DFT results

According to r2SCAN meta-GGA, gamma-Ge3N4 in Fd-3m has a strongest infrared line of 480 cm⁻¹, a strength of the strongest infrared line of 6901 km/mol per formula unit, a strength per volume of all the infrared lines of 131.21 km/mol per Å³, a share of the strongest infrared line in the strength of all of 76 % and a highest vibration at Γ, without the longitudinal shift of 853 cm⁻¹. In the lab, it shows a highest zone-centre phonon of 856 cm⁻¹ (powder, Raman spectroscopy).